At the r²SCAN50 level, AgNCO (Pm) shows a strong-absorption edge at α = 10 × 10⁴ cm⁻¹ of 6.343 eV, an optical reflectivity at a wavelength of 589 nm of 10.11 %, a real part of the complex refractive index at 589 nm of 1.932, an imaginary part of the refractive index at 589 nm of 0.000, a real part of the complex refractive index at 193 nm of 2.583 and an imaginary part of the refractive index at 193 nm of 0.196.
According to DD-RSH-CAM, CaHfO₆Pb₂ (F4̄3m) has a strong-absorption edge at α = 10 × 10⁴ cm⁻¹ of 5.949 eV, an optical reflectivity at a wavelength of 589 nm of 12.53 %, a real part of the complex refractive index at 589 nm of 2.096, an imaginary part of the refractive index at 589 nm of 0.000, a real part of the complex refractive index at 193 nm of 3.422 and an imaginary part of the refractive index at 193 nm of 1.082.
According to B1WC, Be₂STe₃Zn₂ (Pmm2) (under an applied pressure of 1 GPa) has a strong-absorption edge at α = 10 × 10⁴ cm⁻¹ of 3.660 eV, an optical reflectivity at a wavelength of 589 nm of 21.87 %, a real part of the complex refractive index at 589 nm of 2.757, an imaginary part of the refractive index at 589 nm of 0.000, a real part of the complex refractive index at 193 nm of 2.217 and an imaginary part of the refractive index at 193 nm of 2.740.
According to r²SCAN, Al₂AsCa₄Ge₂P (Pm) has a strong-absorption edge at α = 10 × 10⁴ cm⁻¹ of 1.756 eV, an optical reflectivity at a wavelength of 589 nm of 40.09 %, a real part of the complex refractive index at 589 nm of 4.130, a real part of the complex refractive index at 193 nm of 1.080 and an imaginary part of the refractive index at 193 nm of 2.034.
According to RS-DDH, Ca3In2O6 (I4/mmm) (at 6 GPa) has a strong-absorption edge at α = 10 × 10⁴ cm⁻¹ of 4.910 eV, an optical reflectivity at a wavelength of 589 nm of 8.924 %, a real part of the complex refractive index at 589 nm of 1.852, an imaginary part of the refractive index at 589 nm of 0.000, a real part of the complex refractive index at 193 nm of 2.156 and an imaginary part of the refractive index at 193 nm of 0.239.
According to r²SCAN, Cu2ZnGeS4 (Ama2) (-3% biaxial strain in the (001) plane, other dimensions held) has a strong-absorption edge at α = 10 × 10⁴ cm⁻¹ of 1.910 eV, an optical reflectivity at a wavelength of 589 nm of 27.16 %, a real part of the complex refractive index at 589 nm of 3.086, an imaginary part of the refractive index at 589 nm of 0.502, a real part of the complex refractive index at 193 nm of 2.697 and an imaginary part of the refractive index at 193 nm of 1.547. Experimentally, unstrained Cu2ZnGeS4 (I-4) has a refractive index of 2.65 (at 886 nm, variable-angle spectroscopic ellipsometry).
At the TM level, Cd3HgS4 (R3m) shows a strong-absorption edge at α = 10 × 10⁴ cm⁻¹ of 2.406 eV, an optical reflectivity at a wavelength of 589 nm of 21.82 %, a real part of the complex refractive index at 589 nm of 2.707, an imaginary part of the refractive index at 589 nm of 0.329, a real part of the complex refractive index at 193 nm of 2.084 and an imaginary part of the refractive index at 193 nm of 1.611.
According to HSEsol, ZnIn2SnSb4 (Fmm2) has a strong-absorption edge at α = 10 × 10⁴ cm⁻¹ of 1.477 eV, an optical reflectivity at a wavelength of 589 nm of 41.94 %, a real part of the complex refractive index at 589 nm of 3.977, an imaginary part of the refractive index at 589 nm of 1.622, a real part of the complex refractive index at 193 nm of 0.881 and an imaginary part of the refractive index at 193 nm of 2.238.